crystal; space group; case; functional; remark; result; expt.
ordered Ge2.5Sn0.5N4; Pm; -; PBE; -; m_e* 0.20 m₀; -
In3GaSe4; P3m1; +0.5% uniaxial strain along [0001]; r2SCAN+D3(BJ); -; computed smallest valence-to-conduction band gap at the same k-point 0.771 eV; -
low cristobalite (SiO2); -; -; PBE; -; "length of lattice vector a 5.074 angstrom; unit-cell edge length c 7.074 angstrom; mass density 2.191 g/cm³; average nearest-neighbor distance 1.636 angstrom; smallest first-neighbour distance of silicon 1.636 angstrom; distance from Si to its farthest first-shell neighbor 1.636 angstrom"; a = 4.969, c = 6.925 Å (α-cristobalite), density 2.26 g/cm³ (cristobalite, X-ray density, phase in fly ash sintered at 1200 C, X-ray diffraction)
willemite-II Si3N4; I-43d; -; vdW-DF; -; heat of formation -1.06 eV atom⁻¹; Si3N4 (P63): formation enthalpy -828 kJ/mol (powder, 298.15 K, fluorine combustion calorimetry)
Na2SnWO6; R-3; +1.5% biaxial strain in the (0001) plane; HSE06@PBE; -; computed smallest valence-to-conduction band gap at the same k-point 4.743 eV; -
MoSTe; P-3m1; -3% biaxial strain in the (0001) plane; PBE+D3(BJ); -; volume 19.6 Å³ per atom; -
LiBiS3; R-3c; -; PBE; -; frequency of the lowest Γ-point optical mode (negative values denote imaginary frequencies) -110.2 cm-1; -
CuAl; P-6m2; -2.25% uniaxial strain along [0001]; PBEsol; -; "electronic DOS in a window of about ±0.2 eV centered on the Fermi energy 0.255 states/eV per atom; ⟨v_F⟩ 8.367 10⁵ m/s"; -
W2MoO9; Cmmm; -; r²SCAN; doubtful; m_e* 0.25 m₀; -
Ba4HfZrTi2O12; Amm2; -2% biaxial strain in the (100) plane; PBE; -; "strain energy E_s 9.893 meV per atom; mean in-plane stress σ_∥ (positive = tensile) -5.866 GPa"; -
GaB3As3Sb; Pmm2; -; PBEsol; -; "Hill shear modulus 81.63 GPa; modulus of elasticity (Hill average) 195.4 GPa; polycrystalline Poisson's ratio ν (Hill average) 0.197; Vickers hardness (empirical model) 12.33 GPa; polycrystalline longitudinal sound velocity 6.241 km/s"; -
AuCuSn2; Pnnm; -; RPBE; -; volume 22.3 Å³ per atom; -